DFT results

We ran r2SCAN+D3(BJ)-ATM on the Mg-Ga-Sn compound Mg$_{4}$GaSn$_{5}$ [P4/mmm, tetragonal] and found that its V/N is 23.0 Å^3/atom.
We ran vdW-DF2 on layered LiRhO2 [R-3m] and found that its calculated VBM–CBM gap is 1.58 eV.
When a neutral Au vacancy (next to 6 Au and 8 Zn) in Ni-Au-Zn compound NiAu$_{4}$Zn$_{3}$ [P4/mmm, tetragonal] (32-atom cell) is calculated with DFT (r2SCAN), the mean outward displacement of first-shell atoms from the defect site is -0.080 Å and the largest displacement magnitude among host-lattice atoms is 0.165 Å.
Experiment gives SrO2 (I4/mmm) a volume of 13.76 Å³/atom (diffraction). We ran DFT (r2SCAN) on SrO2 [Pnma] and found that its V/N is 17.4 Å^3/atom.
When an isolated sheet of HfZrSe$_{2}$Te$_{2}$ [Pm, monoclinic] (2 layers) is calculated with rVV10, the energy of cleavage is 0.42 J/m2.
When lanthanum chromium arsenide (LaCrAs$_{2}$) [R$\bar{3}$m, rhombohedral] is calculated with WC, the magnetic moment per atom is 0.72 μ_B/atom.
Measurements on Cu2GeSe3 (Imm2) find a band gap of 0.78 eV (direct). When Cu$_{2}$GeSe$_{3}$ [Cmc2$_{1}$, orthorhombic] is calculated with hybrid DFT (HSE06), the calculated maximum gap around the Fermi energy is 0.774 eV and the calculated energy separation between the highest filled and lowest empty states is 0.774 eV.
In the lab, Mg2GeO4 (spinel, Fd-3m) shows an optical gap of 5.1 eV (film, spectroscopic ellipsometry). We ran vdW-DF-cx on Mg2GeO4 [Fddd] and found that its calculated maximum gap around the Fermi energy is 3.301 eV and its calculated energy separation between the highest filled and lowest empty states is 3.301 eV.
We ran DFT (r2SCAN) on a neutral interstitial B atom in Ru-Co-Ni-Al compound RuCoNiAl [I$\bar{4}$m2, tetragonal] (32-atom cell) and found that its largest displacement magnitude among host-lattice atoms is 0.172 Å.
We ran DFT-PBEsol on the (11-20) surface of MgCN2 [P63/mmc] (8.1 Å film) and found that its surface energy is 0.79 J/m2.
When a (10$\bar{1}$0)-oriented film of Sc-Ru-In compound ScRuIn (about 11 Å thick (on the ordered crystal's own axes)) is calculated with hybrid DFT (HSE06), the work function Φ is 4.19 eV.
When a (11$\bar{2}$0) slab of lanthanum scandium selenide (LaScSe$_{2}$) [R$\bar{3}$m, rhombohedral] (4.0 Å film) is calculated with DFT (r2SCAN), the work function Φ is 2.67 eV.
When N substituting for Se (next to 1 Sb and 2 Y) in K2YSbSe4 [P2/m] (1 in 16) is calculated with LAK (remark: doubtful: it includes the strain energy of another functional's geometry), the substitution energy E$_{sub}$ is 2.68 eV.
We ran DFT-PBEsol on a (10$\bar{1}$0) slab of hafnium copper telluride (Hf$_{6}$CuTe$_{2}$) [P$\bar{6}$2m, hexagonal] (6.5 Å film) and found that its surface energy is 1.44 J/m2.
We ran PET-OMat-S (machine-learned potential) on strontium iron oxide (SrFe$_{2}$O$_{6}$) [P$\bar{3}$1m, trigonal] and found that its V/N is 13.0 Å^3/atom.
We ran hybrid DFT (HSE06) on a (100) slab of potassium magnesium tin telluride (K$_{2}$MgSnTe$_{4}$) [I$\bar{4}$2m, tetragonal] (12.8 Å film) and found that its avg. NN distance r$_{NN}$ is 2.988 Å, its geometric slab thickness excluding atomic radii is 11.85 Å and its smallest interatomic separation is 2.751 Å.